[Boltzmann equation in the hybrid HSE06] trigonal Sr₃BaCs₄As₄O₁₂ in P3, no. 143: relative coherence contribution to the lattice thermal conductivity at 300 K (BTE, HSE06) = 26.97 %, highest-to-lowest directional ratio of lattice thermal conductivity κ_l at 300 K obtained by solving the BTE with HSE06 = 2.41, smallest eigenvalue of κ_lat (HSE06, phonon BTE, T = 300 K) = 0.43 W/(m·K), mode-averaged relative phonon linewidth ⟨Γ/ω⟩ (HSE06 + BTE, 300 K) = 5.28 %, Tr(κ_ph)/3 at 300 K at the HSE06 level = 0.84 W/(m·K)
[Boltzmann equation in the hybrid HSE06] rhombohedral V₂Mg₃O₈ in R3̄m, no. 166: relative coherence contribution to the lattice thermal conductivity at 300 K (BTE, HSE06) = 7.14 %, highest-to-lowest directional ratio of lattice thermal conductivity κ_l at 300 K obtained by solving the BTE with HSE06 = 1.29, smallest eigenvalue of κ_lat (HSE06, phonon BTE, T = 300 K) = 6.52 W/(m·K), mean relative phonon linewidth at 300 K (HSE06) = 1.9 %, mean phonon thermal conductivity at 300 K from Boltzmann transport with the HSE06 hybrid functional = 7.14 W/(m·K)
[Boltzmann equation in the hybrid HSE06] hexagonal AlZnLaP₂O in P6₃mc, no. 186: relative coherence contribution to the lattice thermal conductivity at 300 K (BTE, HSE06) = 1.05 %, highest-to-lowest directional ratio of lattice thermal conductivity κ_l at 300 K obtained by solving the BTE with HSE06 = 1.67, smallest eigenvalue of κ_lat (HSE06, phonon BTE, T = 300 K) = 6.52 W/(m·K), mode-averaged relative phonon linewidth ⟨Γ/ω⟩ (HSE06 + BTE, 300 K) = 1.41 %, Tr(κ_ph)/3 at 300 K at the HSE06 level = 9.4 W/(m·K)
[Boltzmann equation in the hybrid HSE06] 4H-AlN in P6₃mc, no. 186: relative coherence contribution to the lattice thermal conductivity at 300 K (BTE, HSE06) = 0.08 %, highest-to-lowest directional ratio of lattice thermal conductivity κ_l at 300 K obtained by solving the BTE with HSE06 = 1.29, smallest eigenvalue of κ_lat (HSE06, phonon BTE, T = 300 K) = 200.88 W/(m·K), mode-averaged relative phonon linewidth ⟨Γ/ω⟩ (HSE06 + BTE, 300 K) = 0.19 %, mean phonon thermal conductivity at 300 K from Boltzmann transport with the HSE06 hybrid functional = 239.12 W/(m·K), isotropically averaged κ_ph for 20 nm grains at 300 K at the HSE06 level = 31.5 W/(m·K) [observed: AlN (2H, P63mc): thermal conductivity = 2.85 W/(cm K)]
[Boltzmann equation in the hybrid HSE06] monoclinic W₂SnO₈ in P2/c, no. 13: relative coherence contribution to the lattice thermal conductivity at 300 K (BTE, HSE06) = 3.60 %, highest-to-lowest directional ratio of lattice thermal conductivity κ_l at 300 K obtained by solving the BTE with HSE06 = 1.40, smallest eigenvalue of κ_lat (HSE06, phonon BTE, T = 300 K) = 7.64 W/(m·K), mode-averaged relative phonon linewidth ⟨Γ/ω⟩ (HSE06 + BTE, 300 K) = 1.40 %, mean phonon thermal conductivity at 300 K from Boltzmann transport with the HSE06 hybrid functional = 8.89 W/(m·K), isotropically averaged κ_ph for 20 nm grains at 300 K at the HSE06 level = 2.8 W/(m·K)
[Boltzmann equation in the hybrid HSE06] rhombohedral SnAl₂Ga₃KP₆ in R3m, no. 160: relative coherence contribution to the lattice thermal conductivity at 300 K (BTE, HSE06) = 0.93 %, ratio of the largest to the smallest principal lattice thermal conductivity at 300 K calculated with the HSE06 hybrid functional = 7.3, HSE06 lattice thermal conductivity along the least conductive direction at 300 K = 1.97 W/(m·K), mean relative phonon linewidth at 300 K (HSE06) = 0.8 %, mean phonon thermal conductivity at 300 K from Boltzmann transport with the HSE06 hybrid functional = 10.23 W/(m·K)
[Boltzmann equation in the hybrid HSE06] BeB2S4 in Pc: relative coherence contribution to the lattice thermal conductivity at 300 K (BTE, HSE06) = 0.26 %, highest-to-lowest directional ratio of lattice thermal conductivity κ_l at 300 K obtained by solving the BTE with HSE06 = 1.37, smallest eigenvalue of κ_lat (HSE06, phonon BTE, T = 300 K) = 43.27 W/(m·K), mode-averaged relative phonon linewidth ⟨Γ/ω⟩ (HSE06 + BTE, 300 K) = 0.38 %, Tr(κ_ph)/3 at 300 K at the HSE06 level = 50.6 W/(m·K)
[Boltzmann equation in the hybrid HSE06] orthorhombic TiGeO₄ in Cmmm, no. 65: relative coherence contribution to the lattice thermal conductivity at 300 K (BTE, HSE06) = 2.57 %, highest-to-lowest directional ratio of lattice thermal conductivity κ_l at 300 K obtained by solving the BTE with HSE06 = 1.90, smallest eigenvalue of κ_lat (HSE06, phonon BTE, T = 300 K) = 14.15 W/(m·K), mean relative phonon linewidth at 300 K (HSE06) = 2.4 %, Tr(κ_ph)/3 at 300 K at the HSE06 level = 19.05 W/(m·K)
[Boltzmann equation in the hybrid HSE06] Cs4FeRuO6 in P2/c: relative coherence contribution to the lattice thermal conductivity at 300 K (BTE, HSE06) = 48.57 %, mode-averaged relative phonon linewidth ⟨Γ/ω⟩ (HSE06 + BTE, 300 K) = 7.80 %
[Boltzmann equation in the hybrid HSE06] triclinic CuY₃O₆ in P1̄, no. 2: relative coherence contribution to the lattice thermal conductivity at 300 K (BTE, HSE06) = 6.87 %, ratio of the largest to the smallest principal lattice thermal conductivity at 300 K calculated with the HSE06 hybrid functional = 1.4, HSE06 lattice thermal conductivity along the least conductive direction at 300 K = 5.09 W/(m·K), mean relative phonon linewidth at 300 K (HSE06) = 3.2 %, mean phonon thermal conductivity at 300 K from Boltzmann transport with the HSE06 hybrid functional = 6.17 W/(m·K)
[Boltzmann equation in the hybrid HSE06] monoclinic NbSbO₅ in P2₁/c, no. 14: relative coherence contribution to the lattice thermal conductivity at 300 K (BTE, HSE06) = 4.00 %, highest-to-lowest directional ratio of lattice thermal conductivity κ_l at 300 K obtained by solving the BTE with HSE06 = 1.95, smallest eigenvalue of κ_lat (HSE06, phonon BTE, T = 300 K) = 8.60 W/(m·K), mode-averaged relative phonon linewidth ⟨Γ/ω⟩ (HSE06 + BTE, 300 K) = 1.10 %, Tr(κ_ph)/3 at 300 K at the HSE06 level = 13.1 W/(m·K)
[Boltzmann equation in the hybrid HSE06] trigonal AlScTeO₆ in P321, no. 150: relative coherence contribution to the lattice thermal conductivity at 300 K (BTE, HSE06) = 5.34 %, highest-to-lowest directional ratio of lattice thermal conductivity κ_l at 300 K obtained by solving the BTE with HSE06 = 1.07, smallest eigenvalue of κ_lat (HSE06, phonon BTE, T = 300 K) = 10.07 W/(m·K), mode-averaged relative phonon linewidth ⟨Γ/ω⟩ (HSE06 + BTE, 300 K) = 1.06 %, Tr(κ_ph)/3 at 300 K at the HSE06 level = 10.3 W/(m·K)
[Boltzmann equation in the hybrid HSE06] wurtzite BP: relative coherence contribution to the lattice thermal conductivity at 300 K (BTE, HSE06) = 0.01 %, highest-to-lowest directional ratio of lattice thermal conductivity κ_l at 300 K obtained by solving the BTE with HSE06 = 1.24, smallest eigenvalue of κ_lat (HSE06, phonon BTE, T = 300 K) = 408.09 W/(m·K), mode-averaged relative phonon linewidth ⟨Γ/ω⟩ (HSE06 + BTE, 300 K) = 0.14 %, mean phonon thermal conductivity at 300 K from Boltzmann transport with the HSE06 hybrid functional = 472.43 W/(m·K), isotropically averaged κ_ph for 20 nm grains at 300 K at the HSE06 level = 31.6 W/(m·K) [observed: BP (F-43m): thermal conductivity = 490 W/(m K) (295 K, time-domain thermoreflectance)]
[Boltzmann equation in the hybrid HSE06] monoclinic V₃Ga₂O₈ in C2/c, no. 15: relative coherence contribution to the lattice thermal conductivity at 300 K (BTE, HSE06) = 2.12 %, mean relative phonon linewidth at 300 K (HSE06) = 1.0 %
[Boltzmann equation in the hybrid HSE06] monoclinic Co₃C₂O₁₀Se₂ in C2/m, no. 12: relative coherence contribution to the lattice thermal conductivity at 300 K (BTE, HSE06) = 11.16 %, mode-averaged relative phonon linewidth ⟨Γ/ω⟩ (HSE06 + BTE, 300 K) = 3.69 %
[Boltzmann equation in the hybrid HSE06] monoclinic Be₂BPN₄ in Pc, no. 7: relative coherence contribution to the lattice thermal conductivity at 300 K (BTE, HSE06) = 0.07 %, highest-to-lowest directional ratio of lattice thermal conductivity κ_l at 300 K obtained by solving the BTE with HSE06 = 1.11, smallest eigenvalue of κ_lat (HSE06, phonon BTE, T = 300 K) = 215.26 W/(m·K), mode-averaged relative phonon linewidth ⟨Γ/ω⟩ (HSE06 + BTE, 300 K) = 0.11 %, Tr(κ_ph)/3 at 300 K at the HSE06 level = 225.7 W/(m·K)
[Boltzmann equation in the hybrid HSE06] orthorhombic Nb₄Ta₂Ca₃O₁₂ in Pmc2₁, no. 26: relative coherence contribution to the lattice thermal conductivity at 300 K (BTE, HSE06) = 37.06 %, mean relative phonon linewidth at 300 K (HSE06) = 4.4 %
[Boltzmann equation in the hybrid HSE06] monoclinic Mo₂VCa₂Rb₃O₁₂ in Cc, no. 9: relative coherence contribution to the lattice thermal conductivity at 300 K (BTE, HSE06) = 51.11 %, highest-to-lowest directional ratio of lattice thermal conductivity κ_l at 300 K obtained by solving the BTE with HSE06 = 1.31, smallest eigenvalue of κ_lat (HSE06, phonon BTE, T = 300 K) = 0.67 W/(m·K), mode-averaged relative phonon linewidth ⟨Γ/ω⟩ (HSE06 + BTE, 300 K) = 4.70 %, Tr(κ_ph)/3 at 300 K at the HSE06 level = 0.75 W/(m·K)
[Boltzmann equation in the hybrid HSE06] orthorhombic Rh₂CaO₄ in Pnma, no. 62: relative coherence contribution to the lattice thermal conductivity at 300 K (BTE, HSE06) = 2.05 %, highest-to-lowest directional ratio of lattice thermal conductivity κ_l at 300 K obtained by solving the BTE with HSE06 = 3.89, HSE06 lattice thermal conductivity along the least conductive direction at 300 K = 10.3 W/(m·K), mode-averaged relative phonon linewidth ⟨Γ/ω⟩ (HSE06 + BTE, 300 K) = 0.78 %, mean phonon thermal conductivity at 300 K from Boltzmann transport with the HSE06 hybrid functional = 21.46 W/(m·K)
[Boltzmann equation in the hybrid HSE06] monoclinic AlSrGeBO₆ in P2₁/c, no. 14: relative coherence contribution to the lattice thermal conductivity at 300 K (BTE, HSE06) = 12.83 %, ratio of the largest to the smallest principal lattice thermal conductivity at 300 K calculated with the HSE06 hybrid functional = 1.3, HSE06 lattice thermal conductivity along the least conductive direction at 300 K = 3.51 W/(m·K), mean relative phonon linewidth at 300 K (HSE06) = 1.6 %, mean phonon thermal conductivity at 300 K from Boltzmann transport with the HSE06 hybrid functional = 4.10 W/(m·K)
[Boltzmann equation in the hybrid HSE06] monoclinic Te₂O₅ in C2/c, no. 15: relative coherence contribution to the lattice thermal conductivity at 300 K (BTE, HSE06) = 6.19 %, ratio of the largest to the smallest principal lattice thermal conductivity at 300 K calculated with the HSE06 hybrid functional = 3, HSE06 lattice thermal conductivity along the least conductive direction at 300 K = 2.97 W/(m·K), mean relative phonon linewidth at 300 K (HSE06) = 2.3 %, mean phonon thermal conductivity at 300 K from Boltzmann transport with the HSE06 hybrid functional = 5.54 W/(m·K)
[Boltzmann equation in the hybrid HSE06] monoclinic CuCsPTe₂Se in P2₁/c, no. 14: relative coherence contribution to the lattice thermal conductivity at 300 K (BTE, HSE06) = 45.00 %, highest-to-lowest directional ratio of lattice thermal conductivity κ_l at 300 K obtained by solving the BTE with HSE06 = 2.89, smallest eigenvalue of κ_lat (HSE06, phonon BTE, T = 300 K) = 0.12 W/(m·K), mode-averaged relative phonon linewidth ⟨Γ/ω⟩ (HSE06 + BTE, 300 K) = 7.70 %, Tr(κ_ph)/3 at 300 K at the HSE06 level = 0.19 W/(m·K)
[Boltzmann equation in the hybrid HSE06] Sn2GeSi in I-42d: relative coherence contribution to the lattice thermal conductivity at 300 K (BTE, HSE06) = 0.37 %, highest-to-lowest directional ratio of lattice thermal conductivity κ_l at 300 K obtained by solving the BTE with HSE06 = 1.05, smallest eigenvalue of κ_lat (HSE06, phonon BTE, T = 300 K) = 59.80 W/(m·K), mode-averaged relative phonon linewidth ⟨Γ/ω⟩ (HSE06 + BTE, 300 K) = 0.36 %, Tr(κ_ph)/3 at 300 K at the HSE06 level = 61.9 W/(m·K)
[Boltzmann equation in the hybrid HSE06] rhombohedral MoLa₃O₆ in R3̄, no. 148: relative coherence contribution to the lattice thermal conductivity at 300 K (BTE, HSE06) = 5.65 %, mean relative phonon linewidth at 300 K (HSE06) = 2.1 %